Simulation summary

We ran DFT (r2SCAN) on NaLa2Cu3P3 in P63/mmc and found that its volume is 19.5 Å³/atom. We ran r2SCAN+rVV10 on NiF₂ in P-31m, No. 162 and found that its energy of formation is -2.25 eV/atom. When NiF2 (rutile, P42/mnm) is measured, the formation enthalpy is -2.25 eV/atom. When CoBe3B2 in P6/mmm is calculated with DFT (r2SCAN), the largest atomic moment is 0.56 μB, the magnetisation is 0.15 T, the size of the spin polarisation at Fermi level is 29 % and the lead of parallel spins over the best other order is 9 meV per magnetic atom. When YOCl in R-3m is calculated with HSE06+D3, the energy of formation is -3.40 eV/atom. Experiment gives YOCl (P4/nmm) a formation enthalpy of -1020 kJ/mol (powder, 298 K, oxide melt drop solution calorimetry). When AuCuF₆ in R-3, No. 148 is calculated with DFT (r2SCAN), the volume is 13.0 Å³/atom. We ran DFT (r2SCAN) on Lu2TeO6 in P2/c and found that its volume is 12.1 Å³/atom. We ran DFT (r2SCAN) on KCuP2S6 in P1 and found that its net moment is 0.00 μB/atom. We ran DFT (PBE) on Ir₃ScB₂ in P-62m, No. 189 and found that its energy of formation is -0.57 eV/atom. We ran r2SCAN+U on Ba2NbMoO6 in Fm-3m and found that its energy of formation is -3.04 eV/atom. When AuLaO₂ in Cmcm, No. 63 is calculated with r2SCAN+rVV10, the density is 8.82 g/cm³, the energy above competing phases is 206 meV/atom and the cohesive energy is 5.70 eV/atom. We ran DFT (r2SCAN) on Ni₆Ge₂As in P-62m, No. 189 and found that its theoretical band gap is 0.00 eV. When AlAuS₂ in R-3m, No. 166 is calculated with hybrid DFT (HSE06), the theoretical least direct gap is 3.01 eV. When SnAgF₆ in P-1, No. 2 is calculated with DFT (r2SCAN), the largest atomic moment is 0.62 μB, the magnetisation is 0.00 T and the lead of parallel spins over the best other order is -1 meV per magnetic atom. We ran DFT (r2SCAN) on Cu2ScF7 in I4/mmm and found that its largest atomic moment is 0.73 μB, its magnetisation is 0.00 T and its lead of parallel spins over the best other order is -22 meV per magnetic atom. When Li3Fe2O5 in C2/m is calculated with DFT (r2SCAN), the net moment is 0.70 μB/atom. When TiCsO₂ in I-4, No. 82 is calculated with r2SCAN+U, the energy of formation is -2.52 eV/atom.